DFT results

We ran PBEsol on Pr2ZnTiO6 (Fm-3m) and found that its crystal density is 7.000 g cm⁻³, its avg. NN distance r_NN is 2.076 angstrom, its unit cell dimension a is 7.752 angstrom and its average Zn-site bond length (6 nearest neighbors) is 1.976 angstrom.
In experiments on SrSnO3 (orthorhombic, Pnma), the density is 6.56 g/cm³ (powder, X-ray density). We ran PBE on cubic SrSnO3 (Pm-3m) and found that its crystal density is 6.089 g cm⁻³, its avg. NN distance r_NN is 2.224 angstrom, its unit cell dimension a is 4.109 angstrom and its average Sr-site bond length (12 nearest neighbors) is 2.905 angstrom.
We ran PBE on orthorhombic Pd3Ag3Sn2 (Pmm2) and found that its crystal density is 10.31 g cm⁻³, its avg. NN distance r_NN is 2.851 angstrom, its unit cell dimension a is 4.730 angstrom, its b is 5.932 angstrom, its cell parameter along the c axis is 5.054 angstrom and its average Pd-site bond length (12 nearest neighbors) is 2.921 angstrom.
When monoclinic Hg3ZnS3Se (Pm) is calculated with r2SCAN, the crystal density is 6.938 g cm⁻³, the avg. NN distance r_NN is 2.466 angstrom, the unit cell dimension a is 6.785 angstrom, the b is 4.141 angstrom, the cell parameter along the c axis is 7.175 angstrom and the ∠(a, c) of the conventional cell is 90.21 °.
We ran PBEsol on tetragonal W2PtGe5 (P4/mmm) and found that its crystal density is 12.22 g cm⁻³, its avg. NN distance r_NN is 2.736 angstrom, its unit cell dimension a is 4.097 angstrom, its cell parameter along the c axis is 7.496 angstrom and its average Ge-site bond length (12 nearest neighbors) is 2.829 angstrom.
When orthorhombic Sr2CdP2 (Ibam) is calculated with PBE, the crystal density is 4.208 g cm⁻³, the avg. NN distance r_NN is 2.842 angstrom, the unit cell dimension a is 7.120 angstrom, the b is 12.33 angstrom, the cell parameter along the c axis is 6.284 angstrom and the average Cd-site bond length (4 nearest neighbors) is 2.693 angstrom.
When monoclinic Ge2SnN4 (Pm) is calculated with PBEsol, the crystal density is 5.572 g cm⁻³, the avg. NN distance r_NN is 1.868 angstrom, the unit cell dimension a is 8.227 angstrom, the b is 3.194 angstrom, the cell parameter along the c axis is 8.250 angstrom and the ∠(a, c) of the conventional cell is 118.4 °.
We ran PBE on tetragonal Mn2CdZn (P4/mmm) and found that its crystal density is 7.752 g cm⁻³, its avg. NN distance r_NN is 2.697 angstrom, its unit cell dimension a is 2.866 angstrom and its cell parameter along the c axis is 7.500 angstrom.
When monoclinic HfSi2N4 (Pm) is calculated with PBEsol, the crystal density is 5.721 g cm⁻³, the avg. NN distance r_NN is 1.788 angstrom, the unit cell dimension a is 7.748 angstrom, the b is 3.060 angstrom, the cell parameter along the c axis is 7.807 angstrom and the ∠(a, c) of the conventional cell is 114.3 °.
In experiments on unstrained CdTe (F-43m), the density is 5.849 g/cm³. When B1 CdTe (ε_biax = +0.5% in the (001) plane) is calculated with PBEsol, the crystal density is 7.386 g cm⁻³, the avg. NN distance r_NN is 2.983 angstrom, the distance from cadmium to the closest atom in its first coordination shell is 2.983 angstrom, the first-shell Cd bond distance (max.) is 3.007 angstrom and the out-of-plane strain ε_⊥ for the (001) orientation is -0.328 %.
When rhombohedral Pd4GeSi3 (R3) is calculated with PBEsol, the crystal density is 8.417 g cm⁻³, the avg. NN distance r_NN is 2.546 angstrom, the unit cell dimension a is 6.793 angstrom, the cell parameter along the c axis is 8.628 angstrom and the average Pd-site bond length (13 nearest neighbors) is 2.791 angstrom.
We ran PBE on La3ScAl2O9 (P4/mmm) and found that its crystal density is 6.128 g cm⁻³, its avg. NN distance r_NN is 2.077 angstrom, its unit cell dimension a is 3.928 angstrom, its cell parameter along the c axis is 11.59 angstrom and its average Sc-site bond length (6 nearest neighbors) is 2.006 angstrom.
When LiKBr2 (P4/mmm) is calculated with PBE, the crystal density is 3.114 g cm⁻³, the avg. NN distance r_NN is 3.272 angstrom, the unit cell dimension a is 3.779 angstrom, the cell parameter along the c axis is 23.06 angstrom and the average distance from the K site to its first coordination shell is 3.561 angstrom.
Experimentally, Al2O3 (C2/m) has a density of 3600 kg/m³ (θ, approximate value) and a = 11.854, b = 2.904, c = 5.622 Å (neutron powder diffraction, on the paper's own axes). When theta-Al2O3 is calculated with PBE, the crystal density is 3.507 g cm⁻³, the avg. NN distance r_NN is 1.803 angstrom, the unit cell dimension a is 11.94 angstrom, the b is 2.941 angstrom, the cell parameter along the c axis is 5.671 angstrom and the ∠(a, c) of the conventional cell is 104.0 °.
When rhombohedral AuZn3 (R-3m) is calculated with PBE, the crystal density is 10.23 g cm⁻³, the avg. NN distance r_NN is 2.746 angstrom, the unit cell dimension a is 2.891 angstrom, the cell parameter along the c axis is 26.43 angstrom and the average Zn-site bond length (12 nearest neighbors) is 2.822 angstrom.
When hexagonal AgNi3In2 (P-6m2) is calculated with PBEsol, the crystal density is 8.739 g cm⁻³, the avg. NN distance r_NN is 2.567 angstrom, the unit cell dimension a is 5.106 angstrom, the cell parameter along the c axis is 4.323 angstrom and the average Ag-site bond length (9 nearest neighbors) is 2.724 angstrom.
We ran PBE on orthorhombic Al7GaP4As4 (Pmm2) and found that its crystal density is 3.194 g cm⁻³, its avg. NN distance r_NN is 2.417 angstrom, its unit cell dimension a is 7.944 angstrom, its b is 7.945 angstrom, its cell parameter along the c axis is 5.619 angstrom and its average Al-site bond length (4 nearest neighbors) is 2.432 angstrom.
When Nb4CN3 (Cm) is calculated with LDA, the crystal density is 8.333 g cm⁻³, the avg. NN distance r_NN is 2.204 angstrom, the unit cell dimension a is 11.76 angstrom, the b is 5.663 angstrom, the cell parameter along the c axis is 5.879 angstrom and the ∠(a, c) of the conventional cell is 119.9 °.
In the lab, GeO2 (P3221) shows a density of 4.228 g/cm³ (hexagonal, α-quartz type) and a = 4.987, c = 5.652 Å (α-quartz type, 299 K). We ran LDA on hexagonal GeO2 and found that its crystal density is 4.476 g cm⁻³, its avg. NN distance r_NN is 1.741 angstrom, its unit cell dimension a is 4.889 angstrom, its cell parameter along the c axis is 5.626 angstrom and its average Ge-site bond length (4 nearest neighbors) is 1.745 angstrom.
When trigonal Li6CdTl5 (P3m1) is calculated with PBEsol, the crystal density is 8.083 g cm⁻³, the avg. NN distance r_NN is 2.915 angstrom, the unit cell dimension a is 4.773 angstrom, the cell parameter along the c axis is 12.25 angstrom and the average distance from the Tl site to its first coordination shell is 3.115 angstrom.
As measured, Li2ZrTeO6 (R3) has a = 5.173, c = 13.851 Å (diffraction). We ran PBEsol on rhombohedral Li2ZrTeO6 (R3) and found that its crystal density is 5.077 g cm⁻³ and its unit cell dimension a is 5.176 angstrom.
We ran LDA on trigonal Hg2SeTe (P3m1) and found that its crystal density is 8.196 g cm⁻³, its avg. NN distance r_NN is 2.671 angstrom, its unit cell dimension a is 4.426 angstrom, its cell parameter along the c axis is 7.258 angstrom and its average Hg-site bond length (4 nearest neighbors) is 2.716 angstrom.
We ran r2SCAN on orthorhombic CoNiSi2 (Pmc21) and found that its crystal density is 6.179 g cm⁻³, its avg. NN distance r_NN is 2.258 angstrom, its unit cell dimension a is 3.142 angstrom, its b is 5.758 angstrom, its cell parameter along the c axis is 5.162 angstrom and its average distance from the Si site to its first coordination shell is 2.358 angstrom.
We ran PBEsol on cubic Ba2ZrTiO6 (Fm-3m) (ε_biax = +1.6% in the (110) plane) and found that its crystal density is 6.131 g cm⁻³, its avg. NN distance r_NN is 2.174 angstrom, its distance from oxygen to the closest atom in its first coordination shell is 1.982 angstrom, its first-shell O bond distance (max.) is 2.124 angstrom and its out-of-plane strain ε_⊥ for the (110) orientation is -1.037 %.